When Ta2RuFe3(10-10) surface (P63/mmc, no. 194) (8.2 Å thick film) is calculated with HSE06, the calculated bandgap is 0.00 eV.

When Ni7PtSn8 (P-3m1, no. 164) is calculated with HSE06, the calculated bandgap is 0.00 eV.

When Mn3N(11-20) surface (P-6m2, no. 187) (7.7 Å thick film) is calculated with r2SCAN (remark: doubtful), the calculated bandgap is 0.00 eV.

When Zr8C3N2 (C2/m) is calculated with HISS, the calculated bandgap is 0.00 eV.

We ran HSE06 on PdNiCu2(11-20) surface (R-3m, no. 166) (3.9 Å thick film) and found that its calculated bandgap is 0.00 eV.

We ran HISS on SrLa5Au6(0 1 0) surface (Cmmm, no. 65) (7.9 Å thick film) and found that its calculated bandgap is 0.00 eV.

We ran HISS on Y3RhPd2InSn2 (Amm2) and found that its calculated bandgap is 0.00 eV.

We ran HSE06 on ordered CuCNSe0.75S0.25 (R3m, no. 160) and found that its calculated bandgap is 3.18 eV.

We ran HSEsol on BeSnSb2 (I-42d) and found that its calculated bandgap is 0.53 eV.

We ran HSE06 on BaPd2Al5(0 1 0) surface (Immm, no. 71) (18.3 Å thick film) and found that its calculated bandgap is 0.00 eV.

When a (001) film of Ca3Mg2In2 (about 10 Å thick (on the ordered crystal's own axes)) is calculated with HSE06, the calculated bandgap is 0.00 eV.

We ran r2SCAN+SOC on the (110) surface of BaGeP2 (I-42d) (10.2 Å film) and found that its calculated bandgap is 1.34 eV.

We ran r2SCAN on a film, in (001) orientation, of EuCrO3 (around 8 angstroms thick, outermost oxygen swapped out for sulfur) and found that its calculated bandgap is 0.00 eV.

When CaMg4Pd2 (P42/mnm, no. 136) is calculated with HSE06, the calculated bandgap is 0.00 eV.

We ran HSE06 on delafossite ScCuO2(11-20) surface (R-3m, no. 166) (8.0 Å thick film) and found that its calculated bandgap is 3.49 eV. Experimentally, bulk ScCuO2 (3-layer polytype, R-3m) has an optical gap of 3.88 eV (powder, UV-vis absorption spectra).

When KGaH (C2/m, no. 12) is calculated with HSE06, the calculated bandgap is 0.00 eV.

We ran r2SCAN+SOC on ScPt2In(1 1 0) surface (Fm-3m, no. 225) (11.5 Å thick film) and found that its calculated bandgap is 0.00 eV.

We ran HSE06 on Ti2Ag5(1 1 0) surface (I4/mmm, no. 139) (8.2 Å thick film) and found that its calculated bandgap is 0.00 eV.

We ran HSE06 on a (110) film of CaMgYZn (about 10 Å thick, with Li for the outermost Ca) and found that its calculated bandgap is 0.00 eV.

When CsTlCu2Cl4(1 0 0) surface (I222, no. 23) (14.7 Å thick film) is calculated with PBEsol, the calculated bandgap is 2.65 eV.

When cobalt dioxide (R-3m, no. 166) is calculated with PBEsol+SOC, the calculated bandgap is 0.00 eV.

When ordered Hf0.25Zr0.75Sb0.5P0.5(11-20) surface (P3m1, no. 156) (9.5 Å thick film) is calculated with HSE06, the calculated bandgap is 0.00 eV.

When the (10-10) surface of Hf3Pt2NiAl3 (P-62m) (12.2 Å film) is calculated with HSE06, the calculated bandgap is 0.00 eV.

We ran HSE06 on Cs2CuMnI2Cl4 (Fmmm, no. 69) and found that its calculated bandgap is 1.35 eV.

When LaCoC (P21/c, no. 14) is calculated with OFR2, the calculated bandgap is 0.00 eV.

We ran r2SCAN on PdSn4 (P4/nbm, no. 125) and found that its calculated bandgap is 0.00 eV.

When La2Fe2Al2C(0 1 0) surface (C2/m, no. 12) (10.5 Å thick film) is calculated with HISS+SOC, the calculated bandgap is 0.00 eV.

When Zr2HfNbSi4Bi4 (I4mm, no. 107) is calculated with MS0, the calculated bandgap is 0.00 eV.

When a film, in (110) orientation, of MgYPt2 (around 7 angstroms thick, outermost magnesium swapped out for cadmium) is calculated with BEEF-vdW, the calculated bandgap is 0.00 eV.

We ran N12-SX on silver indium telluride(0 1 0) surface (Pna21, no. 33) (4.5 Å thick film) and found that its calculated bandgap is 2.48 eV. Measurements on bulk AgInTe2 (I-42d) find a band gap of 0.96 eV.

When SnGe2Se2Te(1 1 0) surface (Cmc21, no. 36) (11.4 Å thick film) is calculated with LDA, the calculated bandgap is 0.83 eV.

When Zr6C5 (C2/m) is calculated with LDA, the calculated bandgap is 0.00 eV.